Computed values

sulphotsumoite (Bi3Te2S), -2.4% biaxial strain in the (0001) plane by r2SCAN+D3(BJ) → volume 31.7 Å³/atom
Sn4S5Se3 (R3m) by MACE-MPA-0 (machine-learned potential) → elastic constant C44 20.11 GPa, Poisson's ratio (Hill average) 0.233, longitudinal speed of sound in a polycrystal 3.686 km/s, transverse speed of sound in a polycrystal 2.175 km/s, elastic Debye temperature 244.1 K
Ca3SiGe5 (R3), -0.8% biaxial strain in the (0001) plane by DFT-PBE → density of states within about 0.2 eV of the Fermi level 0.117 states/eV per atom, energy relative to the unstrained cell 1.183 meV/atom, mean in-plane stress, positive in tension -0.981 GPa
orthorhombic Fe2TaB4 (Immm) by LAK → density of states within about 0.2 eV of the Fermi level 0.418 states/eV per atom, spin polarisation near the Fermi level -43.04 %, largest spin moment on one atom 2.295 μB
L10 FeNi (P4/mmm), -2% biaxial strain in the (001) plane by EAM (force field) → energy relative to the unstrained cell 5.292 meV/atom, mean in-plane stress, positive in tension -4.423 GPa
Zr2N2S (P63/mmc), +1.5% shear strain between [1-100] and [11-20] by PET-MAD-S 1.6 (machine-learned potential) → energy relative to the unstrained cell 0.437 meV/atom, shear stress 0.682 GPa
rhombohedral CoRu3 (R-3m) by DFT-PBEsol → mean Fermi velocity 4.502 10⁵ m/s, spin polarisation near the Fermi level -11.55 %, Drude plasma energy (mean over directions) 8.368 eV, Drude plasma energy (in the basal plane) 8.837 eV, Drude plasma energy (along c) 7.342 eV, resistivity times mean free path, ρλ (mean over directions) 4.152 10⁻¹⁶ Ω m²
hexagonal ZrSiC2 (P6_3mc) by SCAN (remark: doubtful: it includes the strain energy of another functional's geometry) → formation energy -0.11 eV/atom
LiRhAl2 (Fm-3m) by PET-OMat-S (machine-learned potential) → volume 13.7 Å³/atom [expt.: volume = 13.35 Å³/atom (diffraction)]
cubic TaRuBa2O6 (Fm-3m) by CHGNet 0.3.0 (machine-learned potential) → volume 13.9 Å³/atom
trigonal MoNbCSi (P3m1) by rSCAN → density of states within about 0.2 eV of the Fermi level 0.687 states/eV per atom, mean Fermi velocity 2.701 10⁵ m/s
Ti3HfSi4 (Pmmm) by DFT-PBE → density of states within about 0.2 eV of the Fermi level 0.581 states/eV per atom
trigonal HfSSe (P3m1), -3% biaxial strain in the (0001) plane by rev-vdW-DF2 → volume 22.5 Å³/atom
hexagonal Bi2Hf3S3 (P-62m) by DFT-PBE → density of states within about 0.2 eV of the Fermi level 0.242 states/eV per atom
GaInAsBi (R3m) by PBEsol+D3(BJ) → formation energy -0.02 eV/atom
tetragonal Fe2Ni (I4/mmm) by PET-OMat-S (machine-learned potential) → volume 11.4 Å³/atom
orthorhombic GeSi3O8 (Cmmm) by SevenNet-l3i5 (machine-learned potential) → energy relative to the Immm order -2.229 meV/atom
rhombohedral Ge13Si (R3m), -1.5% biaxial strain in the (10-10) plane by DFT-r2SCAN → lattice constant c 67.50 Å, density 5.223 g/cm³, mean distance to the nearest neighbour 2.419 Å, shortest distance from Si to its first shell of neighbours 2.376 Å, longest distance from Si to its first shell of neighbours 2.429 Å, strain normal to the (10-10) plane 0.696 %
Ga4P2AsSb (Cm) by DFT (LDA) (remark: doubtful: the gap is so narrow that the bands may be inverted) → electron effective mass 0.06 m_e
trigonal SnSi5 (P3m1) by PET-MAD-S 1.6 (machine-learned potential) (remark: without LO-TO splitting) → highest zone-center phonon 494 cm-1
Ni2B (I4/mcm) by DFT-PBEsol → computed band gap 0.00 eV [expt.: band gap = 0 eV (metallic, no gap)]
rhombohedral GaInN2 (R-3m) by HSE06@PBE → computed band gap 1.33 eV [expt.: In0.5Ga0.5N (alloy, wurtzite, P63mc): band gap = 1.75 eV (film, 295 K, optical absorption)]
monoclinic zinc germanium dinitride (ZnGeN2) (P2_1/c) by DFT-PBE → lattice constant a 5.555 Å, lattice constant b 6.457 Å, lattice constant c 5.538 Å, density 5.553 g/cm³, mean distance to the nearest neighbour 1.916 Å, β of the conventional cell 91.22 °
TaSiC2 (P63mc) by PET-OMAD-S (machine-learned potential) → shear modulus (Hill average) 87.20 GPa, Young's modulus (Hill average) 228.8 GPa, elastic constant C11 346.9 GPa, elastic constant C12 111.3 GPa, elastic constant C13 129.7 GPa, elastic constant C33 396.2 GPa
orthorhombic NiPdCoMn (Pmm2) by WC → magnetic moment 1.57 μB/atom
Sc2InN3 (P-3m1) by DFT-PBEsol (remark: without LO-TO splitting) → highest zone-center phonon 629 cm-1
SnPbGe2 (P-4m2) by DFT-PBE → formation energy 0.15 eV/atom
rhombohedral Zn6S4TeSe (R3) by PBE+D3 → computed band gap 1.57 eV
gallium(III) phosphide (GaP) by GFN1-xTB (tight binding) → shear modulus (Hill average) 39.73 GPa, Young's modulus (Hill average) 99.87 GPa, elastic constant C11 105.5 GPa, elastic constant C12 49.95 GPa, elastic constant C44 50.54 GPa, Poisson's ratio (Hill average) 0.257 [expt.: shear modulus = 58 GPa (zincblende, isotropic polycrystal average), Young's modulus = 140 GPa, C11 = 141 GPa, C12 = 62.53 GPa (zincblende, single crystal, 300 K, n-type, 1-8e16 cm-3), C44 = 70.5 GPa (single crystal, 298 K), Poisson's ratio = 0.31 (single crystal)]
CoNiC2 (P4/mmm), on the lattice of CoNiB2 by DFT (LDA) → magnetic moment 0.21 μB/atom
trigonal HgPd5 (P3m1), +0.5% biaxial strain in the (11-20) plane by SevenNet-0 (machine-learned potential) → energy relative to the unstrained cell 0.349 meV/atom, mean in-plane stress, positive in tension 0.684 GPa
Sr3ZrRuO7 (I4mm) by DFT-r2SCAN → density of states within about 0.4 eV of the Fermi level 0.185 states/eV per atom, spin polarisation near the Fermi level -80.28 %, largest spin moment on one atom 1.593 μB